{"compound": "Si", "method": "LDA", "cell volume per atom [Å^3/atom]": 19.9, "experimental value": "volume = 20.02 Å³/atom (298 K, diffraction)"}
{"compound": "orthorhombic Ti3CoPd2Ge3", "space_group": "Amm2", "system": "+2% uniaxial strain along [001]", "method": "PET-MAD-S 1.6 (machine-learned potential)", "energy relative to the unstrained structure [meV atom⁻¹]": 2.903, "uniaxial stress σ (positive in tension) [GPa]": 2.807}
{"compound": "cubic CaCd", "space_group": "Pm-3m", "system": "on the lattice of SrCd", "method": "r²SCAN", "density of states within about 0.2 eV of the Fermi energy [states/eV per atom]": 0.703, "Fermi velocity averaged over the Fermi surface [10⁵ m/s]": 7.364}
{"compound": "trigonal Sn2S3Se", "space_group": "P3m1", "system": "on the lattice of W2S3Se", "method": "LDA", "density of states within about 0.2 eV of the Fermi energy [states/eV per atom]": 0.432}
{"compound": "Mg2Zn2STe3", "space_group": "Pmm2", "method": "r²SCAN", "enthalpy of formation [eV atom⁻¹]": -0.89}
{"compound": "cubic double perovskite Sr2AlTaO6", "method": "HSE06@PBE", "theoretical minimum vertical band gap [eV]": 5.445}
{"compound": "tetragonal Fe4Mn", "space_group": "I4/mmm", "method": "PET-OMat-S (machine-learned potential)", "remark": "without LO-TO splitting", "highest optical phonon frequency at Γ [cm⁻¹]": 288}
{"compound": "hexagonal InB3N2P2", "space_group": "P-6m2", "method": "rev-vdW-DF2", "crystallographic density D_x [g/cm3]": 3.260, "avg. NN distance r_NN [Å]": 1.860, "unit cell dimension a [Å]": 3.222, "mean distance between the indium site and the 3 closest atoms [Å]": 1.860}
{"compound": "TaMoS3Se", "space_group": "P3m1", "system": "-2% uniaxial strain along [1-100]", "method": "rev-vdW-DF2", "density of states within about 0.2 eV of the Fermi energy [states/eV per atom]": 0.432, "energy relative to the unstrained structure [meV atom⁻¹]": 4.344, "uniaxial stress σ (positive in tension) [GPa]": -3.501}
{"compound": "trigonal Hf3CN2", "space_group": "P-3m1", "system": "-1.6% biaxial strain in the (0001) plane", "method": "PET-MAD-S 1.6 (machine-learned potential)", "cell volume per atom [Å^3/atom]": 11.7}
{"compound": "MnS", "space_group": "Cmc21", "method": "PET-OMat-S+D3(BJ) (machine-learned potential)", "remark": "doubtful", "cell volume per atom [Å^3/atom]": 21.6, "experimental value": "MnS (F-43m): volume = 21.95 Å³/atom (diffraction)"}
{"compound": "cubic Co", "space_group": "Fm-3m", "method": "GGA-PBE", "density of states within about 0.2 eV of the Fermi energy [states/eV per atom]": 1.163, "Fermi velocity averaged over the Fermi surface [10⁵ m/s]": 3.775, "spin polarisation near the Fermi level [%]": -73.84, "isotropic shear modulus μ (Hill approximation) [GPa]": 102.9, "aggregate Young's modulus Y (VRH) [GPa]": 265.0, "elastic modulus C11 [GPa]": 291.9, "experimental value": "Young's modulus = 199.7 GPa (β (fcc), 298 K), C11 = 225 GPa (298 K); Co (ε, hexagonal, P63/mmc): shear modulus = 76 GPa"}
{"compound": "rhombohedral MnBi2Se2Te2", "space_group": "R3m", "system": "+2% biaxial strain in the (0001) plane", "method": "PBE+D3(BJ)", "perpendicular strain ε_⊥ along the (0001) normal [%]": -2.154}
{"compound": "tetragonal WO3", "space_group": "P4/ncc", "system": "+3% uniaxial strain along [110], other dimensions held", "method": "CHGNet 0.3.0 (machine-learned potential)", "remark": "doubtful", "energy relative to the unstrained structure [meV atom⁻¹]": 20.19, "uniaxial stress σ (positive in tension) [GPa]": 15.10}
{"compound": "cubic Al3InP4", "space_group": "Pm-3m", "method": "PBEsol+SOC", "density of states within about 0.2 eV of the Fermi energy [states/eV per atom]": 0.443}
{"compound": "orthorhombic InAl5P2As4", "space_group": "Pmm2", "method": "SevenNet-l3i5 (machine-learned potential)", "cell volume per atom [Å^3/atom]": 23.5}
{"compound": "orthorhombic Tl2Cu2SnS4", "space_group": "Ibam", "system": "-1.2% biaxial strain in the (100) plane", "method": "GGA-PBEsol", "longest S–neighbour distance in the first coordination sphere [Å]": 2.474, "perpendicular strain ε_⊥ along the (100) normal [%]": 1.443}
{"compound": "rhombohedral SiGe", "space_group": "R-3m", "system": "-0.5% biaxial strain in the (11-20) plane", "method": "Tersoff (force field)", "remark": "without LO-TO splitting", "highest optical phonon frequency at Γ [cm⁻¹]": 509, "experimental value": "Si0.5Ge0.5 (diamond-type random alloy, Fd-3m): highest zone-centre phonon = 490 cm⁻¹ (film, 300 K, Raman scattering)"}
{"compound": "tetragonal SnSi2CGe2", "space_group": "I-4m2", "method": "r²SCAN", "unit cell dimension a [Å]": 3.727, "c-axis lattice parameter [Å]": 16.48, "crystallographic density D_x [g/cm3]": 4.819, "avg. NN distance r_NN [Å]": 2.255}
{"compound": "cubic AlN", "space_group": "F-43m", "method": "GGA-PBEsol", "longitudinal sound velocity v_l (polycrystalline) [km s⁻¹]": 10.54, "speed of sound (shear waves, polycrystal) [km s⁻¹]": 6.082, "elastic Debye temperature θ_D [K]": 918.8, "experimental value": "AlN (P63mc): longitudinal speed of sound = 10.92 km/s (single crystal, average of measured single-crystal elastic constants), Debye temperature = 988 K (300 K); AlN (wurtzite, P63mc): transverse speed of sound = 6333 m/s, or 6.333 km/s"}
{"compound": "monoclinic Cd2Zn4S3Te3", "space_group": "Cm", "system": "+3% biaxial strain in the (001) plane, other dimensions held", "method": "GGA-PBE", "energy relative to the unstrained structure [meV atom⁻¹]": 15.35, "average in-plane stress (tensile positive) [GPa]": 2.886}
{"compound": "tetragonal LaLuAl2O6", "space_group": "I-42m", "system": "+2.4% uniaxial strain along [001]", "method": "GGA-PBEsol", "directionally averaged hole effective mass (harmonic mean) [mₑ]": 0.946}
{"compound": "tetragonal BaSrZr2O6", "space_group": "P4/mmm", "system": "-2% biaxial strain in the (001) plane", "method": "GGA-PBEsol", "average in-plane stress (tensile positive) [GPa]": -8.356}
{"compound": "orthorhombic BaRuO3", "space_group": "Cmmm", "system": "on the lattice of SrRuO3", "method": "GGA-PBEsol", "total magnetic moment per atom [μB per atom]": 0.22, "experimental value": "unstrained BaRuO3 (3C cubic perovskite, Pm-3m): saturation moment per atom = 0.16 μB"}